DFT results

r²SCAN predicts that CdMgSeTe (R3m) has an electron effective mass of 0.16 m0.
r2SCAN+rVV10 gives the silver copper selenide AgCuSe₆ (C2/m, No. 12) (+1% biaxial strain in the (100) plane) a longest Ag–X distance (X = first-shell neighbor) of 2.629 angstrom and a strain along the (100) plane normal of -1.029 %.
vdW-DF-cx gives the copper zinc titanium selenide Cu₂ZnTiSe₄ (I-42m, No. 121) (remark: without LO-TO splitting) an ω_max(Γ) of 316 1/cm.
When unstrained InTaO4 (P2/c) is measured, the volume is 11.98 Å³/atom (diffraction). HSE06 predicts that InTaO₄ (indium orthotantalate) (Cmcm, No. 63) (-2.4% biaxial strain in the (001) plane) has a volume per atom of 14.5 Å3/atom.
PBEsol predicts that the indium tin oxide InSnO₃ (P-31m, No. 162) (remark: doubtful) has an ε∞ (isotropic average) of 4.680 and a mean long-wavelength refractive index of 2.163.
MACE-MPA-0 (machine-learned potential) gives In₄N₂PAs (P3m1, No. 156) a volume per atom of 21.2 Å3/atom.
CHGNet 0.3.0 (machine-learned potential) gives AlB2-type niobium diboride (P6/mmm, No. 191) a volume per atom of 9.4 Å3/atom.
r²SCAN gives InB₄PSb₄ (I-4, No. 82) an electron effective mass of 0.36 m0.